{"formula": "(11-20)-oriented Zn2SeTe surface", "sg": "R3m, no. 160", "case": "8.3-Å-thick slab", "xc": "PBEsol", "calculated electronic band gap [eV]": 1.73, "experimental value": "bulk ZnSe0.5Te0.5 (alloy, F-43m): band gap 2.12 eV"}
{"formula": "(100)-oriented chalcostibite copper antimony disulfide surface", "sg": "Pnma, no. 62", "case": "9.0-Å-thick slab", "xc": "r2SCAN+rVV10", "calculated electronic band gap [eV]": 0.38, "experimental value": "CuSbS2 (Pnma): optical gap 1.4 eV (taken as an indirect edge, at an unstated temperature, by diffuse reflectance, on a powder)"}
{"formula": "(100)-oriented α-cristobalite silicon dioxide surface", "sg": "P41212, no. 92", "case": "7.6-Å-thick slab", "xc": "HSE06@PBE", "calculated electronic band gap [eV]": 7.50, "experimental value": "bulk SiO2 (phase not stated): band gap 9.0 eV (indirect)"}
{"formula": "CdPbSTe", "sg": "R3m", "xc": "HSE06@PBE", "calculated electronic band gap [eV]": 0.68}
{"formula": "rutile stannic oxide", "sg": "P42/mnm, no. 136", "xc": "HSE06@PBE", "calculated electronic band gap [eV]": 2.83, "experimental value": "band gap 3.6 eV (bulk)"}
{"formula": "lead sulphide", "case": "slab model of the (001) surface, ca. 12 Å thick", "xc": "HSE06@PBE", "calculated electronic band gap [eV]": 1.71}
{"formula": "beta-Ge3N4", "sg": "P63/m", "case": "(0001) surface, 7.8 Å film", "xc": "HSE06@PBE", "calculated electronic band gap [eV]": 1.77}
{"formula": "Cu2InAlO4", "sg": "Pnnm", "xc": "HSE06", "calculated electronic band gap [eV]": 2.35}
{"formula": "(10-10)-oriented NbReSi surface", "sg": "P-62m, no. 189", "case": "5.9-Å-thick slab", "xc": "PBE", "calculated electronic band gap [eV]": 0.00, "experimental value": "bulk NbReSi (Ima2): band gap 0 eV (a metal, no gap)"}
{"formula": "HfZrSe4", "sg": "C2/m, no. 12", "xc": "r2SCAN+rVV10", "calculated electronic band gap [eV]": 0.67}
{"formula": "Cs2NaCoF6", "sg": "R-3m, no. 166", "xc": "PBE0", "calculated electronic band gap [eV]": 4.68}
{"formula": "LiRuGa2", "case": "(110) film, about 11 Å thick, with Si for the outermost Ga", "xc": "PBEsol", "calculated electronic band gap [eV]": 0.00}
{"formula": "TaNb3Cr8", "sg": "P3m1, no. 156", "xc": "optB88-vdW", "calculated electronic band gap [eV]": 0.00}
{"formula": "gallium(III) arsenide", "xc": "PBE0@PBE", "calculated electronic band gap [eV]": 1.53, "experimental value": "band gap 1.35 eV (direct)"}
{"formula": "sodium yttrium fluoride", "sg": "R-3m, no. 166", "xc": "SCAN", "calculated electronic band gap [eV]": 7.36}
{"formula": "Li4AlTaO6", "sg": "Amm2", "case": "(010) surface, 15.5 Å film", "xc": "LDA", "calculated electronic band gap [eV]": 3.07}
{"formula": "Mg3Au", "case": "slab model of the (0001) surface, roughly 13 Å in thickness, outermost Mg sites occupied by In", "xc": "PBEsol", "calculated electronic band gap [eV]": 0.00}
{"formula": "Mg4SiGe3N8", "sg": "P1", "xc": "HSE06", "calculated electronic band gap [eV]": 4.31}
{"formula": "(111)-oriented L12 ScIn3 surface", "case": "5.1-Å-thick slab", "xc": "PBE", "calculated electronic band gap [eV]": 0.00}
{"formula": "wurtzite MgSe", "sg": "P63mc", "case": "(10-10) surface, 11.0 Å film", "xc": "HSE06@PBE", "calculated electronic band gap [eV]": 3.59, "experimental value": "bulk MgSe (zincblende, F-43m): band gap 4.0 eV"}
{"formula": "(010)-oriented InGa3AsPSb2 surface", "sg": "Cm, no. 8", "case": "6.3-Å-thick slab", "xc": "PBEsol", "remark": "doubtful: the gap is so narrow that the bands may be crossed or inverted", "calculated electronic band gap [eV]": 0.13}
{"formula": "Sn2SSe", "sg": "Amm2, no. 38", "case": "isolated sheet, 1L nanosheet", "xc": "HSE06@PBE", "calculated electronic band gap [eV]": 1.58}
{"formula": "TiRhCl6", "sg": "C2, no. 5", "case": "isolated sheet, 2 ML", "xc": "PBE+D3(BJ)", "remark": "doubtful: the gap is so narrow that the bands may be crossed or inverted", "calculated electronic band gap [eV]": 0.12}
{"formula": "3C-SiC", "sg": "F-43m", "case": "(110) surface, 9.3 Å film, hydrogen-capped", "xc": "HSE06@PBE", "calculated electronic band gap [eV]": 2.97, "experimental value": "bulk SiC (cubic, F-43m): band gap 2.39 eV (300 K)"}